Simulation summary

Within PET-OMAD-S (machine-learned potential), TiZrBa2O6 in #99 (-3% isotropic strain within the (110) plane) (remark: without LO-TO splitting) is found to have a highest-frequency Γ mode without LO–TO splitting of 792 1/cm. dhcp Al (at 3 gigapascals) was studied in PBEsol (remark: without LO-TO splitting), where its highest-frequency Γ mode without LO–TO splitting equals 340 1/cm. WTiGe2Si2 in #5 was studied in MACE-MPA-0 (machine-learned potential) (remark: without LO-TO splitting), where its highest-frequency Γ mode without LO–TO splitting equals 356 1/cm. marcasite-type RuAs2 in #58 was studied in PBE (remark: without LO-TO splitting), where its highest-frequency Γ mode without LO–TO splitting equals 292 1/cm. In the lab, AlLiH4 (P21/c) shows a highest zone-centre phonon of 1837 cm⁻¹ (Raman). β-AlLiH4 was studied in PBEsol (remark: without LO-TO splitting), where its highest-frequency Γ mode without LO–TO splitting equals 1715 1/cm. BaCaHf2O6 in P4/mmm was studied in MACE-MPA-0 (machine-learned potential) (remark: without LO-TO splitting), where its highest-frequency Γ mode without LO–TO splitting equals 790 1/cm. Within PBE, Cd3S2Se in #119 (remark: without LO-TO splitting) is found to have a highest-frequency Γ mode without LO–TO splitting of 267 1/cm. BaK3Se2Br in #123 was studied in rev-vdW-DF2 (remark: without LO-TO splitting), where its highest-frequency Γ mode without LO–TO splitting equals 139 1/cm.